Al₂.₅Ir₁.₅C₃ (No. 166), random alloy | r2SCAN meta-GGA (remark: The cell didn't keep the structure that is given, since its atoms lie 0.32 Å (rms) from their sites, so its values are those of a distorted form) | volume 12.0 Å³/atom
IrO₆PdSr₃ (No. 15), (110) surface, top layer SrO, then O, from the bulk band edges | r2SCAN meta-GGA | ionization energy 3.50 eV
Al₂Mg₂Se₅ (No. 164), terbium-on-magnesium substitution (Tb_Mg), at the allowed chemical potentials that minimize its formation energy | r2SCAN+rVV10 with HSE06 band edges (remark: further charges may be stable) | formation energy with Fermi level at valence band top (charge +1) -1.29 eV
In₃Ir (No. 62), (010) surface, top layer In, then IrIn | r2SCAN meta-GGA | tensile surface stress averaged over directions 1.5 N/m
BBaO₄Sb (No. 62), tellurium-on-antimony substitution (Te_Sb) | r2SCAN with HSE06 band edges | transition level above valence band (+1/-1) 2.76 eV | transition level below conduction band (+1/-1) 2.07 eV | transition level above valence band (-1/-3) 2.94 eV | transition level below conduction band (-1/-3) 1.90 eV
scheelite-type CaMoO4 (I41/a), (101) surface, ending in CaO over O, from the bulk band edges | HSE06 hybrid DFT | electron affinity 2.22 eV
AgCu₂S₄Sb (No. 121), interstitial sulfur (Sᵢ), at the allowed chemical potentials that minimize its formation energy | r2SCAN with HSE06 band edges (remark: further charges may be stable) | formation energy with Fermi level in mid gap 1.57 eV
AlAuSe₂ (No. 84), (211) surface, top layer Al, then Se | r2SCAN+rVV10 | empty surface states below conduction bottom 0.23 eV | tensile surface stress averaged over directions 0.4 N/m
HfVTe4 (P2/m) | r2SCAN+rVV10 | formation energy -0.70 eV/atom
CsCuS4 (P212121), (010) surface, ending in S over CuS | r2SCAN+rVV10 | tensile surface stress averaged over directions 0.0 N/m
AsCuGa₂Se₂ (No. 119), magnesium-on-copper substitution (Mg_Cu) | HSE06 hybrid DFT | transition level above valence band (+1/0) 0.89 eV | transition level below conduction band (+1/0) 0.00 eV
Ba2NCl (R-3m), (10-14) surface, ending in Ba over NCl | r2SCAN+rVV10 | tensile surface stress averaged over directions 0.9 N/m
Ta4Co5As5 (I-4), Si on As's site, site 8g at 0.09 0.21 0.75 | r2SCAN with HSE06 band edges (remark: further charges may be stable) | unpaired electrons (charge +1) 2 | unpaired electrons (charge 0) 1 | unpaired electrons (charge -1) 0.00
SbPS4 (P-1), interstitial Sb, in the growth that favours it most | r2SCAN+rVV10 with HSE06 band edges (remark: further charges may be stable) | formation energy with Fermi level at valence band top (charge +3) -2.39 eV | formation energy with Fermi level at valence band top (charge +2) -0.88 eV | formation energy with Fermi level at valence band top (charge +1) 0.56 eV | formation energy with Fermi level at valence band top (charge 0) 1.97 eV | formation energy with Fermi level at valence band top (charge -1) 3.42 eV
Cu2ZnSnS4 (I-42m) | r2SCAN meta-GGA | formation energy -0.57 eV/atom; vs observed: Cu2ZnSnS4 (I-4): formation enthalpy = -468 kJ/mol, or -0.606 eV per atom (at 298 K, by reaction calorimetry from simple sulphides)
MoO₆SnSr₂ (No. 14), (010) surface, top layer a half-occupied layer of O, then a half-occupied layer of O and Sr₂SnMoO₂ | r2SCAN meta-GGA | surface energy 0.38 J/m2